| crystal | space group | system | lab value | functional | remark | result |
|---|---|---|---|---|---|---|
| HfPtAl | P63/mmc | - | - | HSE06 | - | volume 17.3 Å³/atom |
| Ta3Pt | Pm-3n | - | - | r²SCAN | - | highest zone-centre vibration of the computed cell 247.7 cm⁻¹; Poisson's ratio (Hill average) 0.301; longitudinal speed of sound in a polycrystal 4.660 km/s; transverse speed of sound in a polycrystal 2.485 km/s; elastic Debye temperature 320.1 K |
| diindium trioxide | P63/mmc, No. 194 | at 6 GPa | In2O3 (cubic bixbyite, Ia-3) at ambient pressure: highest zone-centre phonon 628 cm⁻¹ (powder, 300 K, Raman scattering) | BLYP | without LO-TO splitting | highest zone-center phonon 574 cm-1 |
| Y2CuAl | P4/mmm, No. 123 | - | - | HSE06 | - | elastic Debye temperature 339.0 K |
| Bi4Se3O4 | Amm2, No. 38 | - | - | HSE06 | - | lattice constant a 8.344 Å; lattice constant b 3.903 Å; lattice constant c 13.31 Å; density 8.712 g/cm³; mean distance to the nearest neighbour 2.395 Å; shortest distance from O to its first shell of neighbours 2.231 Å |
| Pt2AuZn3 | P4/mmm | - | - | rSCAN | - | density of states within about 0.2 eV of the Fermi level 0.258 states/eV per atom |
| ScInY2N4 | C2/m | - | - | PBEsol | - | static dielectric constant 49.2 |
| Al3BP4 | Amm2 | on the lattice of Ga3BP4 | - | PBEsol | - | calculated smallest direct gap 0.905 eV |
| ZrTiV4 | F-43m, No. 216 | - | - | mBEEF | - | calculated band gap 0.00 eV |
| Ge3Si5 | R3m | - | - | PET-OMAD-S (machine-learned potential) | - | volume 20.9 Å³/atom |
| Sr2STe | P4/mmm, No. 123 | - | - | r²SCAN+rVV10 | - | volume 32.6 Å³/atom |
| MgCu2HfTe4 | I-42m | -3% biaxial strain in the (001) plane | - | PBEsol | doubtful | mean electronic relative permittivity 10.66; long-wavelength refractive index (mean over directions) 3.266 |
| LiVSe3 | Cm, No. 8 | - | - | r²SCAN | - | hole mass (harmonic mean over directions) 1.320 m_e |
| thallium(I) hexafluoroantimonate | C2/m, No. 12 | -1% biaxial strain in the (001) plane | - | PBEsol | - | lowest optical phonon at the zone centre (negative if imaginary) 25.45 cm⁻¹; mean electronic relative permittivity 2.276; long-wavelength refractive index (mean over directions) 1.509 |
| 4H-carborundum | - | +3% biaxial strain in the (10-10) plane | - | OFR2 | - | energy relative to the unstrained cell 29.20 meV/atom; mean in-plane stress, positive in tension 14.71 GPa |
| Fr2BaSrF6 | Fm-3m | - | - | PET-MAD-S 1.6 (machine-learned potential) | - | volume 24.2 Å³/atom |
| HfFeNiSi2 | I-4m2, No. 119 | - | - | r²SCAN | - | volume 13.3 Å³/atom |
| Cs4PdPtH4 | Cmmm, No. 65 | - | - | HSE06 | - | calculated band gap 1.91 eV |
| Ge5C | P21, No. 4 | +4.5% uniaxial strain along [010] | - | PBEsol | - | density of states within about 0.4 eV of the Fermi level 0.302 states/eV per atom |
| Li3Ga | Fm-3m | - | - | WC | - | density of states within about 0.2 eV of the Fermi level 0.396 states/eV per atom; mean Fermi velocity 8.147 10⁵ m/s |
| BiAsO4 | I41/a | - | - | PBEsol | without LO-TO splitting | highest zone-center phonon 777 cm-1 |
| BaCdAl2Si | Imm2, No. 44 | - | - | SCAN | doubtful: it includes the strain energy of another functional's geometry | formation energy -0.29 eV/atom |
| Sn2Ge3S2Se3 | R3m | - | - | HSEsol | doubtful: the gap is so narrow that the bands may be inverted | hole mass (harmonic mean over directions) 0.250 m_e |
| Cs3SO4H | P-43m, No. 215 | - | - | SevenNet-0 (machine-learned potential) | - | lowest optical phonon at the zone centre (negative if imaginary) -29.79 cm⁻¹ |